DFT results

| Compound | Space group | System | Method | Remark | Result | lab value |
|---|---|---|---|---|---|---|
| orthorhombic Pt4GeSi3 | Cmc21 | - | PET-OMAD-S (machine-learned potential) | - | average volume per atom 15.2 Å3/atom | - |
| monoclinic RhIr3Mn4Si4 | Pm | uniaxial [010] strain of -1.6% | PET-OMat-S (machine-learned potential) | - | average volume per atom 13.9 Å3/atom | - |
| Ti6AlInC2 | Pmma | -1.5% biaxial strain in the (100) plane | DFT (PBEsol) | - | electronic DOS in a window of about ±0.4 eV centered on the Fermi energy 0.648 states/eV per atom; strain energy 8.399 meV/atom; avg. in-plane stress (+ = tension) -5.240 GPa | - |
| H4SnN2F2 | C2/m | +2.25% shear strain between [001] and [010] | r2SCAN+D3(BJ) | - | m_e* 0.41 m_0 | - |
| monoclinic Al2Ga2InAs5 | Cm | under biaxial strain of -2% in the (001) plane | PET-OMAD-S (machine-learned potential) | - | average volume per atom 23.3 Å3/atom | - |
| forsterite (Mg2SiO4) | Pnma | -1.6% uniaxial strain along [100] | r2SCAN meta-GGA | - | directionally averaged hole effective mass (harmonic mean) 2.075 m_0; strain energy 1.666 meV/atom; axial stress under uniaxial loading (tensile positive) -2.989 GPa | - |
| orthorhombic lanthanum scandate | - | uniaxial [100] strain of +4.5% | DFT (PBEsol) | - | average volume per atom 13.3 Å3/atom | unstrained LaScO3 (Pnma): volume 13.31 Å³/atom (diffraction) |
| orthorhombic AlGaMgO4 | Imma | uniaxial [100] strain of -2.4% | DFT (PBEsol) | - | maximum first-shell Al–neighbour separation r_max 1.935 Å; average strain perpendicular to the loading direction 0.651 % | - |
| InGaN2 | P3m1 | +3% biaxial strain in the (11-20) plane | optB88-vdW | - | theoretical band gap 0.00 eV | In0.5Ga0.5N (alloy, wurtzite, P63mc): band gap 1.75 eV (film, 295 K, optical absorption) |
| tetragonal Si3C | P-4m2 | under biaxial strain of +3.6% in the (001) plane | GFN1-xTB (tight binding) | - | lowest q = 0 optical phonon frequency ν_opt (minus sign if imaginary) 179.8 1/cm | - |
| trigonal MgGeN2 (magnesium germanium nitride) | P3m1 | under biaxial strain of +3% in the (0001) plane | PET-OMAD-S (machine-learned potential) | - | average volume per atom 12.5 Å3/atom | - |
| cubic TiO2 (titanium dioxide) | Pa-3 | same cell size and shape as SnO2 | PET-MAD-S 1.6+D3(BJ) (machine-learned potential) | - | polycrystalline longitudinal sound velocity 7.523 km/s; v_t (polycrystal) 4.218 km/s; Debye temperature Θ_D from the average sound velocity 629.2 K | unstrained TiO2 (phase not stated): Debye temperature 781 K (298 K, from elastic constants, sound velocities); unstrained TiO2 (rutile, P42/mnm): longitudinal speed of sound 9.26 km/s (polycrystal, Hill average from single-crystal data), transverse speed of sound 5400 m/s (average value) |
| Ti2SiGe | C2/m | +3.6% shear strain between [001] and [010] | DFT-LDA | - | electronic DOS in a window of about ±0.2 eV centered on the Fermi energy 0.559 states/eV per atom; ⟨v_F⟩ 3.777 10⁵ m/s; strain energy 2.646 meV/atom; shear stress component 1.792 GPa | - |
| monoclinic SnSi4C | Cm | under biaxial strain of -0.75% in the (010) plane | DFT (PBE) | - | maximum first-shell Si–neighbour separation r_max 2.585 Å; (010) out-of-plane strain 0.454 % | - |
| orthorhombic RuNb | Cmmm | - | revPBE | doubtful: it includes the strain energy of another functional's geometry | relative energy E_rel (reference: P4/mmm structure) 121.8 meV/atom | - |
| hexagonal SnMgCu4 | P-6m2 | P = 10 GPa | r2SCAN meta-GGA | - | average volume per atom 13.3 Å3/atom | - |
| tetragonal SRO | I4/mcm | uniaxial [110] strain of +3%, laterally clamped | CHGNet 0.3.0 (machine-learned potential) | - | strain energy 7.397 meV/atom; axial stress under uniaxial loading (tensile positive) 6.238 GPa | - |
| GeBi2SeTe3 | Imm2 | - | HSEsol | doubtful: the gap is so narrow that the bands may be crossed or inverted | theoretical E_g^dir 0.188 eV | - |
| GaAlPSb | R3m | +2% biaxial strain in the (0001) plane | B3LYP | - | theoretical band gap 1.25 eV | - |
| MoReS2Se2 | - | sheet, +0.75% biaxial strain in its plane | DFT (PBEsol) | doubtful | WF 4.09 eV | - |
| GaAl2InSe6 | - | two-dimensional structure, +3.6% equibiaxial in-plane strain | PBE+D3(BJ) | doubtful | conduction band minimum below the vacuum level 5.45 eV | - |
| zinc-blende gallium arsenide | F-43m | - | SCAN | - | average volume per atom 22.7 Å3/atom | volume 22.59 Å³/atom (diffraction) |
| LiGa3 | Pm-3m | on the lattice of LiAl3 | DFT-LDA | - | electronic DOS in a window of about ±0.2 eV centered on the Fermi energy 0.329 states/eV per atom | - |
| Sr3Fe2O5Cl2 | I4/mmm | - | PBE+D3(BJ) | - | average volume per atom 15.2 Å3/atom | volume 15.40 Å³/atom (diffraction) |
| tetragonal HgMnTe2 | P-4m2 | - | MACE-MPA-0 (machine-learned potential) | not the ground state | formation energy per atom -0.18 eV/atom | - |
| rhombohedral Al4AsSb3 | R3m | under biaxial strain of +2% in the (0001) plane | PET-OMat-S+D3(BJ) (machine-learned potential) | - | strain energy 8.113 meV/atom; avg. in-plane stress (+ = tension) 2.275 GPa | - |
| tetragonal HfTiPb2O6 | P4/mmm | - | DFT (PBE) | - | formation energy per atom -2.36 eV/atom | - |
| cubic NiFe | Pm-3m | - | DFT (PBE) | - | volumetric mass density 8.207 g cm⁻³; avg. NN distance r_NN 2.469 Å; a 2.851 Å; mean bond length between the Ni site and its 8 nearest neighbours 2.469 Å | NiFe (tetrataenite, P4/mmm): density 8.275 g/cm³ (calculated from cell) |
| monoclinic MgV2O6 (magnesium metavanadate) | C2/m | uniaxial [100] strain of +0.8% | PET-MAD-S 1.6 (machine-learned potential) | - | strain energy 0.149 meV/atom; axial stress under uniaxial loading (tensile positive) 0.414 GPa | - |
| hexagonal MnAuP | P-62m | same cell size and shape as CuMnP | DFT (PBE) | - | electronic DOS in a window of about ±0.2 eV centered on the Fermi energy 0.443 states/eV per atom; electron spin polarization in an energy window around E_F -57.82 %; maximum local spin moment 1.532 μB | - |
| hexagonal InCdEu6 | P-6m2 | - | PET-OMat-S (machine-learned potential) | - | formation energy per atom -0.20 eV/atom | - |
| Al4B4N4As3P | P-6m2 | +1.5% biaxial strain in the (0001) plane | PBE+D3(BJ) | - | average volume per atom 15.1 Å3/atom | - |